DFT results

When a neutral Th interstitial in Rb2ThSnS4 (space group P2/m) (32-atom cell) is calculated with HSE03, the calculated maximum gap around the Fermi energy is 1.088 eV and the calculated HOMO-LUMO gap is 1.088 eV.
We ran HSE06+D3(BJ) on Pb substituting for Sb (site 3 of 4) in Sb2S3 (space group P-1) (1 in 16) (remark: doubtful: the cells may differ in a second way, such as a distortion that only some of them made, so their differences needn't come from the stated change) and found that its calculated maximum gap around the Fermi energy is 1.900 eV. When undoped Sb2S3 (Pnma) is measured, the band gap is 1.7 eV (0 K).
We ran SCAN0 on double perovskite Sr2AlTaO6 (space group Fm-3m) and found that its calculated maximum gap around the Fermi energy is 6.279 eV and its calculated HOMO-LUMO gap is 6.279 eV.
When the Mg(Si) defect (site 1 of 2) in α-silicon nitride (space group #159) (substituted fraction x = 1/12) is calculated with optPBE-vdW (remark: doubtful: the moment doesn't fit the electron count, so bands are partly filled on this k-mesh), the calculated maximum gap around the Fermi energy is 4.451 eV and the calculated HOMO-LUMO gap is 0.000 eV. In experiments on undoped Si3N4 (P31c), the optical gap is 5.6 eV (powder, diffuse reflectance edge).
When the neutral V(Se) defect (site 5 of 5) in TiPt3S3Se5 (space group #8) (supercell size: 24 atoms) is calculated with HSE06+D3(BJ), the calculated maximum gap around the Fermi energy is 0.291 eV and the calculated HOMO-LUMO gap is 0.291 eV.
We ran HISS on La substituting for Y (site 1 of 4) in Y4Al4O11 (space group Pm) (1 in 8) and found that its calculated maximum gap around the Fermi energy is 3.445 eV and its calculated HOMO-LUMO gap is 3.078 eV.
When the S(O) defect in Ag3CuO2 (space group #166) (substituted fraction x = 1/8) is calculated with LC-ωPBE, the calculated maximum gap around the Fermi energy is 6.678 eV and the calculated HOMO-LUMO gap is 6.678 eV.
When the Lu(Th) defect in ThFeH6 (space group #166) (substituted fraction x = 1/4) is calculated with hybrid DFT (HSE06), the calculated maximum gap around the Fermi energy is 1.458 eV, the calculated HOMO-LUMO gap is 0.000 eV, the net magnetic moment of the simulation cell (spin only) is 1 Bohr magnetons and the largest single-site spin moment (m_max) is 0.491 Bohr magnetons.
We ran DFT-LDA on the neutral Ti(i) defect in hafnium titanate (space group #30) (supercell size: 24 atoms) and found that its calculated maximum gap around the Fermi energy is 2.617 eV and its calculated HOMO-LUMO gap is 0.000 eV. Measurements on HfTiO4 (orthorhombic, Pbcn) find an optical gap of 3.42 eV (film, annealed, indirect allowed transition, XPS Hf:Ti 0.38:0.62, optical absorption).
We ran DSH on the neutral S(Pb) defect in MgPb2S3 (space group #71) (supercell size: 30 atoms) and found that its calculated maximum gap around the Fermi energy is 1.141 eV and its calculated HOMO-LUMO gap is 0.000 eV.
When Ga7AlAs2Sb6 (space group Cm) is calculated with DFT (r2SCAN), the calculated maximum gap around the Fermi energy is 0.509 eV and the calculated HOMO-LUMO gap is 0.509 eV.
When the Se(Cl) defect in a sheet of InAlCl6 (substituted fraction x = 1/24) is calculated with HISS, the calculated maximum gap around the Fermi energy is 2.975 eV, the calculated HOMO-LUMO gap is 2.975 eV, the net magnetic moment of the simulation cell (spin only) is 1 Bohr magnetons and the largest single-site spin moment (m_max) is 0.650 Bohr magnetons.
When the neutral Cl(S) defect in K2SCl6 (space group #225) (supercell size: 36 atoms) is calculated with DFT (PBEsol) (remark: doubtful: the moment doesn't fit the electron count, so bands are partly filled on this k-mesh), the calculated maximum gap around the Fermi energy is 0.495 eV and the calculated HOMO-LUMO gap is 0.000 eV.
We ran DD-PBE0 on the Sb(Te) defect in Rb3TeF (space group #221) (substituted fraction x = 1/7) and found that its calculated maximum gap around the Fermi energy is 2.196 eV, its calculated HOMO-LUMO gap is 0.000 eV, its net magnetic moment of the simulation cell (spin only) is 1 Bohr magnetons and its largest single-site spin moment (m_max) is 0.734 Bohr magnetons.
When Sb2STe2 (space group Cm) is calculated with ωB97X (remark: doubtful), the calculated maximum gap around the Fermi energy is 3.039 eV and the calculated HOMO-LUMO gap is 3.039 eV.
When Ga3As2Sb (space group #4) is calculated with hybrid DFT (HSE06), the calculated maximum gap around the Fermi energy is 0.839 eV and the calculated HOMO-LUMO gap is 0.839 eV.
We ran DD-RSH-CAM on Ge substituting for P in Y2VPO8 (space group I-4m2) (1 in 4) and found that its calculated maximum gap around the Fermi energy is 4.553 eV, its calculated HOMO-LUMO gap is 1.836 eV, its net magnetic moment of the simulation cell (spin only) is 1 Bohr magnetons and its largest single-site spin moment (m_max) is 0.256 Bohr magnetons.
When the neutral V(Bi) defect (next to 1 Se and 5 Te) in Bi3Sb3Se2Te7 (space group #1) (supercell size: 30 atoms) is calculated with DFT-LDA, the calculated maximum gap around the Fermi energy is 0.250 eV and the calculated HOMO-LUMO gap is 0.000 eV.
We ran hybrid DFT (HSE06) on the Mn(Fe) defect in RbFeS2 (space group #71) (substituted fraction x = 1/8) and found that its calculated maximum gap around the Fermi energy is 1.373 eV, its calculated HOMO-LUMO gap is 0.702 eV, its net magnetic moment of the simulation cell (spin only) is 1 Bohr magnetons and its largest single-site spin moment (m_max) is 3.638 Bohr magnetons.
When LiYB4H16 (space group #111) is calculated with PBEsol+SOC, the calculated maximum gap around the Fermi energy is 5.382 eV and the calculated HOMO-LUMO gap is 5.382 eV.
We ran DD-r²SCANH on the Al(B) defect in tetragonal sodium borohydride (space group #137) (substituted fraction x = 1/8) and found that its calculated maximum gap around the Fermi energy is 9.171 eV and its calculated HOMO-LUMO gap is 9.171 eV.
When the Cs(Ba) defect in BaCu2O2 (space group #141) (substituted fraction x = 1/6) is calculated with DFT (PBEsol), the calculated maximum gap around the Fermi energy is 1.495 eV and the calculated HOMO-LUMO gap is 0.000 eV.
We ran r²SCAN+D3(BJ) on the neutral V(O) defect (4-fold site) in Sr2HfPtO6 (space group #12) (supercell size: 30 atoms) and found that its calculated maximum gap around the Fermi energy is 2.064 eV and its calculated HOMO-LUMO gap is 2.064 eV.
We ran hybrid DFT (HSE06) on S substituting for O (4-fold site) in Ba2CaMoO6 (space group C2/m) (1 in 18) and found that its calculated maximum gap around the Fermi energy is 2.635 eV and its calculated HOMO-LUMO gap is 2.635 eV.
We ran DFT (r2SCAN) on the neutral S(i) defect in K2HSBr (space group #11) (supercell size: 40 atoms) and found that its calculated maximum gap around the Fermi energy is 3.282 eV and its calculated HOMO-LUMO gap is 3.282 eV.
We ran DFT (r2SCAN) on the neutral Li(i) defect in LiAcSbH (space group #156) (supercell size: 32 atoms) and found that its calculated maximum gap around the Fermi energy is 1.606 eV and its calculated HOMO-LUMO gap is 0.000 eV.
We ran LMBJ on the Bi(Sn) defect in CaSn2S3 (space group #139) (substituted fraction x = 1/10) and found that its calculated maximum gap around the Fermi energy is 0.586 eV and its calculated HOMO-LUMO gap is 0.000 eV.
When skippenite (Bi2Se2Te) is calculated with HSE06+D3(BJ), the calculated maximum gap around the Fermi energy is 1.139 eV and the calculated HOMO-LUMO gap is 1.139 eV. In the lab, Bi2Se2Te (alloy, R-3m) shows a band gap of 0.25 eV (ARPES at 10-80 K).
When SrWO4 (space group C2/c) is calculated with hybrid DFT (HSE06), the calculated maximum gap around the Fermi energy is 5.950 eV and the calculated HOMO-LUMO gap is 5.950 eV.
We ran hybrid DFT (HSE06) on the P(N) defect in Mg2SnSiN4 (space group #121) (12.5% P substitution) and found that its calculated maximum gap around the Fermi energy is 1.423 eV and its calculated HOMO-LUMO gap is 1.423 eV.
When Cd5Zn3S3Se5 (space group #156) is calculated with hybrid DFT (HSE06), the calculated maximum gap around the Fermi energy is 1.565 eV and the calculated HOMO-LUMO gap is 1.565 eV.
We ran PBE0 on LiH3N3C3O3Cl (space group #160) and found that its calculated maximum gap around the Fermi energy is 7.184 eV and its calculated HOMO-LUMO gap is 7.184 eV.